At the DFT (r2SCAN) level, CoPt (R3m) shows a density of states within about 0.2 eV of the Fermi energy of 0.874 states/eV per atom, a degree of spin polarisation around E_F of -51.95 % and a highest spin moment of any atom of 2.134 Bohr magnetons. Experimentally, CoPt (P4/mmm) has an ordered moment of 1.7 μB (for Co, on a powder).
At the AK13 level, Li4SO3H4 (Pm) shows a relative permittivity ε_r (electronic contribution, averaged over directions) of 2.337 and an orientationally averaged refractive index in the long-wavelength limit of 1.529.
According to hybrid DFT (HSE06), the (100) surface of KNaCdSnS4 (I-4) (13.9 Å film) has a VBM depth below vacuum of 6.65 eV.
According to WC, a neutral K interstitial in K2P3 (Fddd) (phosphorus-rich, 40 atoms/cell) (remark: doubtful: it includes the strain energy of another functional's geometry) has an E_form of 1.89 eV.
At the hybrid DFT (HSE06) level, SrH2PbO2Br2 (Cm) shows a calculated bandgap of 4.24 eV.
At the LAK level, Ba substituting for Nb in rock-salt NbC (Fm-3m) (1 in 16) shows a density of states within about 0.4 eV of the Fermi energy of 0.338 states/eV per atom.
According to PET-OMat-S (machine-learned potential), Y4Ru2Ag (R-3m) has an elastic stiffness coefficient c44 of 36.80 GPa, a Poisson's ratio (Hill) of 0.352, a longitudinal wave velocity of the polycrystalline aggregate of 4.085 km/s, a transverse wave speed c_T in a polycrystalline solid of 1.952 km/s and a θ_D from the mean sound velocity of 228.4 K.
At the hybrid DFT (HSE06) level, a neutral O vacancy (site 3 of 3) in MgNb2O6 (P2_1/c) (vs. pure elements, 36 atoms/cell) (remark: doubtful: it includes the strain energy of another functional's geometry) shows an E_form of 6.74 eV.